We ran PBEsol+DMFT on gamma-Ti3O5 [C2/c] (-2.4% uniaxial strain along [100]) and found that its computed band gap is 0.00 eV. In experiments on unstrained Ti3O5 (C2/m), the band gap is 0.3 eV (single crystal, 295 K, onset of optical conductivity from polarized reflectivity).

When ZnPb4Se5 [R-3m] is calculated with MACE-MPA-0 (machine-learned potential), the energy of formation is -0.51 eV per atom.

We ran rMS-RPBEl on V₃WSi₂C₆ [No. 156] (8% unlike-species pairs, P3m1 ordering) and found that its net moment is 0.02 μB per atom.

We ran HSE06 hybrid DFT on KBaAs [No. 216] (constrained to the KBaSb lattice) and found that its bulk modulus is 11 GPa.

When Si₂C₃ [No. 74] (+2.4% equibiaxial strain in (010)) is calculated with optB88-vdW (remark: doubtful: the k-mesh, or the interpolation on it, may be too coarse), the density of states within about 0.2 eV of the Fermi level is 0.231 states/eV per atom.

When Ni4GaGe3 [R3] is calculated with SevenNet-l3i5 (machine-learned potential), the volume is 12.9 Å³ per atom.

We ran DFT (PBEsol) on La4Ag2MgGa [R-3m] and found that its density of states within about 0.2 eV of the Fermi level is 1.179 states/eV per atom.

When Sr2RhCoN [P4/mmm] is calculated with DFT (PBEsol), the elastic Debye temperature is 304.4 K.

We ran DFT-LDA on Sc₃Ga₂Al₃P₈ [No. 35] (-1.6% equibiaxial strain in (001)) and found that its mean electron mass is 0.32 electron masses.

When YZrGe [No. 139] is calculated with MS2, the density of states within about 0.2 eV of the Fermi level is 1.105 states/eV per atom.

We ran DFT-LDA on BaAlBr₆ [No. 225] and found that its density of states within about 0.2 eV of the Fermi level is 1.163 states/eV per atom.

When Sc4Zr2Al2SiC [I4/mmm] (-3.6% uniaxial strain along [100]) is calculated with MGGAC, the density of states within about 0.2 eV of the Fermi level is 0.432 states/eV per atom.